1. TaNbV2Al2 [Imm2]: r²SCAN mean density of states in a window of roughly ±0.4 eV centred on EF 0.793 states/eV per atom, max. Γ phonon freq. (computed cell) 524.6 cm-1, E_mix (ref. TaVAl and NbVAl, both Imma) 1.690 meV/atom
2. K2WO2F4 [C2/m, no. 12]: HSE06 calculated band gap 4.27 eV
3. Y3PTe2 [P-3m1]: PBEsol C33 103.0 GPa, C44 60.50 GPa, direction-averaged Drude plasma frequency 3.957 eV, unscreened plasma energy in the basal plane 4.097 eV, intraband plasma energy for polarisation parallel to the c axis 3.662 eV, direction-averaged ρλ 19.76 10⁻¹⁶ Ω m²
4. silver gallium selenide [P42/m, no. 84]: r2SCAN+D3(BJ)+SOC cell volume per atom 29.0 Å³/atom; vs experiment: AgGaSe2 (I-42d): volume 24.42 Å³/atom (diffraction)
5. Zr3Pd2PtZn3In3 [Imm2, no. 44]: BEEF-vdW (remark: doubtful: it includes the strain energy of another functional's geometry) E_mix (ref. ZrPtZnIn and ZrPdZnIn, both F-43m) -1.675 meV/atom
6. CaLaNO [R3m, no. 160]: PET-OMat-S (machine-learned potential) B0 99 GPa
7. B19 TiPt [Pmma, no. 51], uniaxial strain ∥ [001]: +4.5%, transverse dimensions constant: PBEsol mean density of states in a window of roughly ±0.2 eV centred on EF 0.962 states/eV per atom, mean Fermi speed 3.465 10⁵ m/s, strain-induced change in total energy 29.62 meV/atom, σ (uniaxial, tension positive) 12.98 GPa
8. BeCd4S5 [I-4m2, no. 119]: TASK hole effective mass (harmonic mean over directions) 0.486 m_e
9. Co3NiCu2In2 [Fmmm]: r²SCAN avg. distance from Co to its 12 NNs 2.672 Å
10. GaAl4N2P3 [I-4m2, no. 119], (001)-plane biaxial strain: -1.2%: PBEsol (remark: without LO-TO splitting) top zone-centre optical mode 591 cm-1
11. NbVB8 [C2/m, no. 12], pressure: 12 GPa: HISS calculated band gap 0.00 eV
12. GeSi5 [C2/m]: optB88-vdW cell volume per atom 20.9 Å³/atom
13. CoSn2 [I4/mcm]: r²SCAN resistivity ρ at 300 K 12.6 μΩ-cm
14. Ge2ZrTiO8 [Cmm2, no. 35], in the Hf2ZrTiO8 lattice: DSH calculated direct gap Eg,dir 4.168 eV
15. Rb3LaCl6 [R-3]: optPBE-vdW (remark: without LO-TO splitting) top zone-centre optical mode 249 cm-1
16. WPt3S8 [P-3m1, no. 164]: HSE06 mean density of states in a window of roughly ±0.4 eV centred on EF 0.094 states/eV per atom